Simulation summary

compound & symmetry & system & functional & remark & result & measured \\
\hline
ZnBeTe$_{2}$ & I$\bar{4}$2d, No. 122 & - & DFT (r2SCAN) & - & formation energy -0.51 eV/atom & - \\
Mn7W(PO4)12 & P1 & - & DFT (r2SCAN) & - & bulk modulus 80 GPa & - \\
ordered Rb$_{1.75}$Li$_{0.25}$Pb$_{2}$O$_{3}$ & P1, No. 1 & - & DFT (r2SCAN) & - & volume 24.1 Å³/atom & - \\
(112) Rh$_{2}$NbSn surface & I4/mmm, No. 139 & - & RPBE & - & adsorption energy of H by RPBE -0.36 eV & - \\
GdCu$_{18}$In$_{9}$Ga$_{8}$O$_{36}$ & P3m1, No. 156 & - & DFT (r2SCAN) & the magnetic order is undecided & largest atomic moment 6.81 μB; magnetisation 0.09 T; lead of parallel spins over the best other order 0.0 meV per magnetic atom & - \\
(010) ZnAl$_{2}$SiN$_{4}$ surface & Pmc2$_{1}$, No. 26 & - & DFT (r2SCAN) & may be polar & surface energy 2.68 J/m2 & - \\
ThRh$_{2}$As & P2$_{1}$/c, No. 14 & - & r²SCAN+rVV10 & - & formation energy -1.01 eV/atom & - \\
Rb$_{2}$BaSiO$_{4}$ & C2/m, No. 12 & - & DFT-LDA & - & calculated least direct gap 3.50 eV & - \\
ZrCo$_{4}$B$_{4}$ & P4$_{2}$/n, No. 86 & spin polarisation off & DFT (r2SCAN) & - & density 7.50 g/cm³; cohesive energy 5.92 eV/atom; states at Fermi level 0.311 per eV per atom & - \\
CsPbF$_{3}$ & Pnma, No. 62 & - & hybrid DFT (HSE06) & - & net magnetic moment 0.00 μB/atom & - \\
LiCa$_{7}$V$_{4}$O$_{12}$ & P3m1, No. 156 & - & hybrid DFT (HSE06) & - & density 3.94 g/cm³; energy above competing phases 53 meV/atom & - \\
Ba2YO3 & P-3m1 & - & r²SCAN+rVV10 & - & surface energy of the lowest termination of the easiest face 0.51 J/m²; work function of the lowest termination of the easiest face 2.55 eV & - \\
Sr$_{5}$Ta$_{6}$O$_{20}$ & P2$_{1}$, No. 4 & - & r²SCAN+rVV10 & - & shear modulus 81 GPa; Young's modulus 200 GPa & - \\
Cs$_{2}$MnAs$_{2}$O$_{6}$ & P2$_{1}$, No. 4 & - & r²SCAN+U & - & net magnetic moment 0.00 μB/atom & - \\
(210) La$_{3}$NBr$_{3}$ surface & I4$_{1}$32, No. 214 & - & r²SCAN+rVV10 & perhaps lowered by a distortion & surface energy 0.64 J/m2 & - \\
Co$_{3}$(PO$_{4}$)$_{2}$ & Cmce, No. 64 & - & hybrid DFT (HSE06) & - & volume 10.1 Å³/atom & Co3(PO4)2 (P21/c): volume 12.29 Å³/atom (diffraction) \\